Computed values

Crystal, Symmetry, Case, Functional, Atomic volume [Å^3/atom], experiment
monoclinic PtTi3Si4, Pm, [001] axis strained uniaxially by -0.75%, DFT-r2SCAN, 14.7, -
tetragonal PtZrS4, I4_1md, -, PET-MAD-S 1.6 (machine-learned potential), 20.8, -
simple cubic arsenic, -, -, DFT-PBEsol, 19.6, "As (R-3m): volume = 21.33 Å³/atom (78 K, diffraction)"
monoclinic In4TeS3, C2/m, "Cm configuration, 50% heteroatomic pairs", DFT-r2SCAN, 27.5, -
hexagonal MoCrP2, P-6m2, "P-6m2 configuration, 12% heteroatomic pairs", DFT-PBEsol, 13.0, -
tetragonal ZrHfGe2O8, P-42m, -, DFT-HSE06, 10.5, -
rhombohedral ZnSnEu3Te5, R3m, at p = 1 GPa, DFT-r2SCAN, 31.6, -
orthorhombic Pt8NbTa, Cmmm, -, DFT-r2SCAN, 15.7, -
K2SrTa2O7, I4/mmm, -3% uniaxial strain along [110], DFT-HSE06, 14.2, unstrained K2SrTa2O7 (I4/mmm): volume = 14.42 Å³/atom (diffraction)
cubic AlZn7, Fm-3m, -, r²SCAN+SOC, 14.6, -
monoclinic Pt5Fe, C2/m, (100) in-plane biaxial strain of -1%, DFT-PBEsol, 14.5, -
tetragonal Ga2CuPdCa, I-4m2, at p = 5 GPa, PET-OMAD-S (machine-learned potential), 16.9, -